Computed values

HfZrS3Se [Pm] by rev-vdW-DF2 → mean atomic volume 23.0 Å^3/atom
Hf7AlC2N2 [Pmm2], +3% biaxial strain parallel to (001) by DFT-r2SCAN → mean atomic volume 15.9 Å^3/atom
Rh4NiCu5 [P3m1], +0.5% biaxial strain in the (0001) plane by HISS → DOS near EF (about ±0.2 eV) 0.286 states/eV per atom, spin polarization P close to the Fermi level -13.31 %, maximum atom-resolved spin moment 1.431 μ_B
TiMnRh2 [Pmmm] by DFT-PBEsol → DOS near EF (about ±0.4 eV) 0.692 states/eV per atom, maximum atom-resolved spin moment 3.220 μ_B
Ni2CoAl4 [P4/mmm] by MS1 → DOS near EF (about ±0.2 eV) 0.295 states/eV per atom, spin polarization P close to the Fermi level 14.52 %, maximum atom-resolved spin moment 1.235 μ_B
ZrGeO4 [Cmmm] by SevenNet-0+D3(BJ) (machine-learned potential) → mean atomic volume 11.3 Å^3/atom [lab value: ZrGeO4 (I41/a): volume = 10.41 Å³/atom (diffraction)]
La2TaNbO8 [C2], -2.25% biaxial strain parallel to (100) by SevenNet-l3i5 (machine-learned potential) → mean atomic volume 13.8 Å^3/atom
TaPt3 [Pm-3m], -1% biaxial strain in the (110) plane by EAM (force field) → mean atomic volume 15.8 Å^3/atom [lab value: unstrained TaPt3 (Pmmn): volume = 15.39 Å³/atom (diffraction)]